According to SevenNet-l3i5 (machine-learned potential), In3PAs2 in Imm2 has a Debye temperature from elastic constants of 239.7 K. At the DFT (PBEsol) level, double perovskite IrLaBa2O6 in No. 148 (remark: doubtful: it includes the strain energy of another functional's geometry) shows an enthalpy of formation of -2.37 eV atom⁻¹. At the SevenNet-0 (machine-learned potential) level, ThAu2 in P6/mmm (at 1.5 GPa) shows a volume per atom of 22.5 Å³ per atom. Measurements on ThAu2 (P6/mmm) at ambient pressure find a volume of 22.06 Å³/atom (diffraction). At the r2SCAN meta-GGA level, Ti2PbSiO8 in No. 156 (4 GPa) shows a volume per atom of 23.3 Å³ per atom. At the DFT (PBEsol) level, NbTaC in No. 156 (ε_[1-100] = +2.4%, uniaxial) shows a mean density of states in a window of roughly ±0.4 eV centred on E_F of 0.393 states/eV per atom. At the DFT (PBEsol) level, K2Na2GeSe4 in Fddd (remark: doubtful: it includes the strain energy of another functional's geometry) shows an enthalpy of formation of -0.91 eV atom⁻¹. According to PBE0@PBE, RbAuC2N2 in R-3 has a calculated smallest direct gap of 5.066 eV. According to MS2, NbInS4 in No. 187 has a mean density of states in a window of roughly ±0.2 eV centred on E_F of 0.934 states/eV per atom.